DFT results

Experiment gives NdCrO3 (Pnma) an ordered moment of 2.6 μB (orthorhombic perovskite, for Cr, neutron diffraction). When neodymium chromite (Pnma) is calculated with r2SCAN+U (remark: 4f moments left out), the maximum local moment m_max is 2.38 μ_B, the spontaneous magnetization is 0.00 T and the energy of the lowest non-ferromagnetic order relative to the ferromagnetic state is -46 meV per magnetic atom.

Experimentally, AgBiTe2 (rocksalt (B1), Fm-3m) has a band gap of 0.3 eV. We ran HSE06 on silver bismuth telluride (P212121) and found that its calculated Eg is 1.0 eV.

When Lu2CSe (R-3m) is calculated with rev-vdW-DF2, the ρ_calc is 9.97 g/cm3 and the signed distance to the hull of all other phases (positive above) is -81 meV/atom.

When Pu2Pt3Ga (R-3m) is calculated with PBE, the heat of formation is -0.8 eV per atom.

When Cs2AcCl5 (Cmcm) (spin-paired calculation) is calculated with PBE, the heat of formation is -2.3 eV per atom.

We ran r²SCAN on Ir2MnSn (I4/mmm) and found that its magnetization M is 0.0 Bohr magnetons per atom.

We ran r2SCAN+rVV10 on AgAu3I4 (C2/m) and found that its magnetization M is 0.0 Bohr magnetons per atom.

We ran r²SCAN on Cs2P2S6 (Immm) and found that its ρ_calc is 2.73 g/cm3, its signed distance to the hull of all other phases (positive above) is -69 meV/atom and its cohesive energy is 3.43 eV per atom.

When Li2Co3 (P4/nmm) is calculated with PBEsol (remark: the magnetic order is undecided), the magnetization M is 0.0 Bohr magnetons per atom.

When LuCdAl (P63mc) (spin-paired calculation) is calculated with r²SCAN, the K0 is 74 GPa.

When LaRh2Ge2 (I4/mmm) is calculated with PBE, the mean atomic volume is 19 Å³ per atom.

We ran r2SCAN+D4 on Hg3O2Cl2 (P21/c) and found that its heat of formation is -0.6 eV per atom.

When LaSbTe (Pnma) is calculated with r²SCAN, the mean atomic volume is 32 Å³ per atom.

Experiment gives WSi2 (I4/mmm) a bulk modulus of 222 GPa. We ran PBE on tetragonal tungsten disilicide (I4/mmm) and found that its K0 is 219 GPa.

Measurements on CsScH2As2O8 (P21/c) find a volume of 13.90 Å³/atom (293 K, diffraction). We ran r2SCAN+rVV10 on CsScH2As2O8 (P21/c) and found that its mean atomic volume is 14 Å³ per atom.

We ran r2SCAN+U on MnB4O7 (R-3) and found that its heat of formation is -2.6 eV per atom.

We ran PBE on Na4HgP2 (R-3m) and found that its ρ_calc is 3.14 g/cm3, its signed distance to the hull of all other phases (positive above) is -24 meV/atom and its cohesive energy is 2.02 eV per atom.

When Ho2ReIrB4 (Pmn21) is calculated with PBE (remark: 4f moments left out), the magnetization M is 0.0 Bohr magnetons per atom.

When Y2MgVO6 (P21/c) is calculated with r2SCAN+U, the mean atomic volume is 11 Å³ per atom.

When NiSeO4 (Cmcm) is calculated with PBE, the heat of formation is -0.6 eV per atom.

We ran HSE06 on CsIF (I4/mmm) and found that its calculated Eg is 2.9 eV.

Measurements on ZrSi (orthorhombic) find a formation enthalpy of -35.4 kcal/mol. We ran PBE on zirconium monosilicide (Pnma) and found that its heat of formation is -0.9 eV per atom.

We ran r2SCAN+rVV10 on RbMn2TaS4 (Cm) and found that its largest altermagnetic splitting between spin-up and spin-down bands is 0.71 eV, its mean altermagnetic band splitting is 0.260 eV and its altermagnetic (AM) stabilisation energy ΔE = min(E_non-AM) − min(EAM) is -0.1 meV per magnetic atom.

We ran r²SCAN on terbium scandate (R-3) (remark: 4f moments left out) and found that its magnetization M is 0.0 Bohr magnetons per atom.